[LDA] CdMnSe2 in Cm, #8, biaxially strained by -0.8% in the (010) plane: magnetic moment = 0.0 μB per atom
[Stillinger-Weber (force field)] hexagonal gallium(III) nitride, pressurized to 3 GPa: volume = 11 Å³ per atom; vs expt.: GaN (P63mc) at ambient pressure: volume = 11.52 Å³/atom (diffraction)
[TPSS] rock-salt YS in Fm-3m: volume = 21 Å³ per atom; vs expt.: volume = 20.65 Å³/atom (diffraction)
[PBEsol] B2 caesium chloride, biaxially strained by +1% in the (111) plane: volume = 34 Å³ per atom; vs expt.: unstrained CsCl (Pm-3m): volume = 34.84 Å³/atom (diffraction)
[PBE] Hf2Ta3WC6 in Cm, #8, biaxially strained by +1% in the (001) plane: volume = 12 Å³ per atom
[PBE] ordered Ge0.5Si0.5O2 in Cmmm, #65, pressurized to 4 GPa (remark: without LO-TO splitting): highest zone-center phonon = 866 cm⁻¹
[r²SCAN] HfZrCN in P4/mmm, #123: elastic Debye temperature = 634.9 K
[PBE] ScPb2TaO6 in Pmm2, #25, +1% strain applied along the [001] axis: electron effective mass = 0.35 electron masses
[r²SCAN] SiGe in P21/m, -2% biaxial strain in the (001) plane (remark: without LO-TO splitting): highest zone-center phonon = 505 cm⁻¹; vs expt.: Si0.5Ge0.5 (diamond-type random alloy, Fd-3m): highest zone-centre phonon = 490 cm⁻¹ (film, 300 K, Raman scattering)
[PET-MAD-S 1.6 (machine-learned potential)] PtPdTe2Se2 in P3m1, #156: volume = 23 Å³ per atom
[TPSS] AlB3N4 in Pmm2: calculated smallest direct gap = 2.930 eV
[HSE06] SnZrSi2O8 in I-4m2: calculated band gap = 4.7 eV
[PBE+U] K2Co3TiF12 in R-3m, #166: largest spin moment on one atom = 2.790 μB
[GFN1-xTB (tight binding)] Ge2Si in I-4m2, #119: volume = 24 Å³ per atom
[SevenNet-l3i5 (machine-learned potential)] TaMoN2 in P-3m1, #164: volume = 11 Å³ per atom
[PET-MAD-S 1.6 (machine-learned potential)] ScZn2Te3F in P-6m2, #187: formation energy = -1.2 eV per atom